Computed values

1. orthorhombic Sb2Se3 in Pnma, neutral Se vacancy: r²SCAN+rVV10 M_tot(with vacancy) − M_tot(pristine) 0.00 Bohr magnetons
2. CoIrGa2 in Fm-3m: r²SCAN formation energy per atom -0.3 eV per atom
3. MoS₂ (dopant: Nb, doping density: 10^20.51/cm³, growth: 1100 °C at anion share 0.7): HSE06 defect energies with mass action (remark: in holes, at the solubility limit) log10 of the doping limit in cm⁻³ 20.58
4. chalcopyrite CuAlSe₂: HSE06+D3 formation energy per atom -0.8 eV per atom
5. ZrSe₂S in No. 11: r²SCAN+rVV10 formation energy per atom -1.3 eV per atom
6. Mo₃S₆Br₂ in No. 38: r²SCAN+D4 calculated minimum direct band gap 1.33 eV
7. Tl₂PdCl₄ in No. 123: HSE06 calculated energy gap 1.9 eV
8. ordered Sn₀.₅Ge₀.₅O in No. 4: vdW-DF3-opt2 net magnetic moment μ 0.0 μB/atom
9. CaI₂ in No. 164: DD-RSH-CAM with spin-orbit coupling calculated energy gap 5.5 eV [measured: band gap 6.0 eV]
10. GdNiIn in No. 189: r²SCAN volume per atom 20 Å3/atom
11. (111)-oriented B2 ScCu surface in No. 221: r²SCAN work function 3.1 eV
12. Zr₃Al₅Sn₂ in No. 65: r²SCAN shear modulus 73 GPa, elastic modulus (E) 177 GPa
13. K₂HgCl₂F₂ in No. 139: rev-vdW-DF2 net magnetic moment μ 0.0 μB/atom
14. Li₄MgZnO₄ in No. 164: r²SCAN formation energy per atom -2.1 eV per atom
15. KBa₂NbO₅ in No. 140: HSE06 calculated minimum direct band gap 3.39 eV
16. (0001)-oriented PbZn₄Cl₁₂ surface in No. 149: r²SCAN+rVV10 semilocal IP 8.23 eV, EA (semi-local DFT) 6.36 eV
17. BaZr(BO3)2 in R-3: r²SCAN volume per atom 13 Å3/atom [measured: BaZr(BO3)2 (R3c): volume 13.07 Å³/atom (diffraction)]
18. (01-12)-oriented ScAlCO surface in No. 166: r²SCAN surface energy γ 1.6 J/m^2
19. YPd₂Bi in No. 225: PBEsol volume per atom 20 Å3/atom
20. Cs₂SnO₂ in No. 62: r²SCAN+rVV10 volume per atom 28 Å3/atom
21. threefold vacancy beside Ta and Sc in HfO2 at Δμ(O) = −1 eV: VASP (PBEsol, Makov-Payne) trap depth of the first electron 1.37 eV, optical depth of the first trapped electron 2.48 eV, correlation energy U of the defect center 0.192 eV, BE 0.574 eV
22. AcInSi in Imma, (103) surface: r²SCAN work function 3.8 eV
23. Th2Sn in I4/mcm: PBE net magnetic moment μ 0.0 μB/atom
24. Ta₂NbBi in No. 123: r²SCAN+rVV10 volume per atom 22 Å3/atom